DFT results

PBEsol+DMFT gives Cr3NbHf2N6 [P3m1] a largest lasting moment of a d shell in the paramagnet of 2.471 μB and a largest instantaneous moment of a d shell of 2.797 μB.
DFT-HSE06 predicts that beta-tungsten monoboride [Cmcm] (+1.2% biaxial strain in the (001) plane) has a volume of 10.4 Å³ per atom. In experiments on unstrained WB (I41/amd), the volume is 10.27 Å³/atom (diffraction).
DFT (LDA) gives C28H32CdO9 [C2] a calculated smallest direct gap of 2.849 eV.
PET-MAD-S 1.6 (machine-learned potential) gives Ga4PBi3 [R3m] a formation energy of -0.05 eV per atom.
WC gives Hf3Sn [Pm-3n] a density of states within about 0.2 eV of the Fermi level of 1.218 states/eV per atom.
PBE0@PBE gives a sheet of WMoO6 (-1% biaxial strain in its plane) a calculated band gap of 3.43 eV.
SOGGA11-X gives copper(III) fluoride [C2/m] a largest spin moment on one atom of 1.270 μB.
HISS predicts that Cu4Zn3 [Immm] has a density of states within about 0.2 eV of the Fermi level of 0.219 states/eV per atom.